Calculated properties

formula, symmetry, case, measured, method, remark, result
CoV2O6, C2, -, -, r²SCAN+U, -, calculated smallest valence-to-conduction band separation at the same k-point 2.06 eV
phase III KNO3, -, -, "volume 15.04 Å³/atom (123 K, diffraction)", GGA-PBE, -, volume per atom 16.7 Å^3/atom
CaPt4Be4, P42/n, -, -, r2SCAN meta-GGA, -, E_form -0.74 eV atom⁻¹
Al3F15Sc2, #187, -, -, r2SCAN meta-GGA, -, calculated smallest valence-to-conduction band separation at the same k-point 6.73 eV
B2IrOs4Ta2Ti, #127, -, -, GGA-PBE, -, calculated energy gap 0.00 eV
KSb3Zn4, #187, -, -, GGA-PBE, -, total magnetic moment per atom 0.00 Bohr magnetons per atom
Cl5NbOV, #9, -, -, GGA-PBE, -, volume per atom 25.3 Å^3/atom
Co2Rb2S4Zn, #134, -, -, r2SCAN meta-GGA, -, max. AM spin splitting 0.21 eV; average AM spin splitting 0.067 eV; E(lowest non-altermagnetic order) − E(lowest altermagnetic order) 0.8 meV per magnetic atom
As2BCu3Mn3, #189, -, -, r2SCAN meta-GGA, -, maximum magnetic moment on an individual atom 3.68 μB; saturation magnetization 0.00 T; magnitude of the spin polarization at the Fermi level 0.0 %; ferromagnetic stabilization energy relative to the lowest competing magnetic order -110.3 meV per magnetic atom
La2Ru, R-3m, -, -, r²SCAN+rVV10, -, E_form -0.22 eV atom⁻¹
Cu2HfTe3, #12, -, -, r²SCAN+rVV10, -, E_form -0.46 eV atom⁻¹
antifluorite K2ReBr6, Fm-3m, -, -, r²SCAN+rVV10, -, bulk modulus 19 GPa
gersdorffite-P213 (AsNiS), -, -, -, r2SCAN meta-GGA, -, E_form -0.38 eV atom⁻¹
MoO(P2O7), P1, element: Li, -, r²SCAN+U, -, average lithium insertion voltage 4.15 V; interstitial lithium storage capacity 92 mAh/g
CrO6Rb3Sc2, #12, -, -, GGA-PBEsol, the magnetic order is undecided, total magnetic moment per atom 0.25 Bohr magnetons per atom
beta-GaHO2, #31, -, "GaHO2 (orthorhombic, Pnma): density 5.23 g/cm³ (298 K)", r2SCAN meta-GGA, -, mass density 5.39 g cm⁻³; signed distance to the hull of all other phases (positive above) 14 meV/atom
Au3KS2, #164, -, -, r²SCAN+rVV10, -, calculated energy gap 1.59 eV
Lu4O12Sn3, #2, -, -, "an optimally tuned hybrid (PBE-based, with a spin-orbit correction)", -, calculated direct–fundamental bandgap difference (optimally tuned hybrid functional) 0.09 eV
MnO5Sr4, #2, -, -, r²SCAN+U, -, E_form -2.72 eV atom⁻¹
As10Ba3Gd2Th5, #164, -, -, r²SCAN+rVV10, -, E_form -1.62 eV atom⁻¹
Er7Ir2Po2, #44, -, -, r2SCAN meta-GGA, -, absolute value of the volume change per inserted fluorine atom 3.3 Å3
Cl6LiLuTl2, #225, -, -, r2SCAN meta-GGA, -, E_form -1.95 eV atom⁻¹
BeMnAlO4, P21, -, -, r²SCAN+U, -, bulk modulus 208 GPa
S2ScTeTm, #59, -, -, r2SCAN meta-GGA, 4f levels left out, calculated smallest valence-to-conduction band separation at the same k-point 1.65 eV
Br5PtRb2, #139, -, -, r2SCAN meta-GGA, -, volume per atom 36.0 Å^3/atom
Cl3W, #148, -, -, r²SCAN+U+rVV10, -, E_form -1.08 eV atom⁻¹
δ-H2Ti, #225, -, -, r2SCAN meta-GGA, the magnetic order is undecided, total magnetic moment per atom 0.08 Bohr magnetons per atom
Ac2CdO2S2, #115, -, -, r2SCAN meta-GGA, -, E_form -2.65 eV atom⁻¹
Li3Ni2Sc3Sn3, #44, -, -, r2SCAN meta-GGA, -, calculated energy gap 0.00 eV
SiTi2V, #225, -, -, GGA-PBE, -, total magnetic moment per atom 0.00 Bohr magnetons per atom
Ba5P2Pb, #15, NM calculation, -, r²SCAN+rVV10, -, bulk modulus 29 GPa
Cs3Zn4Sb5O18, C2/m, -, -, r²SCAN+rVV10, -, E_form -1.67 eV atom⁻¹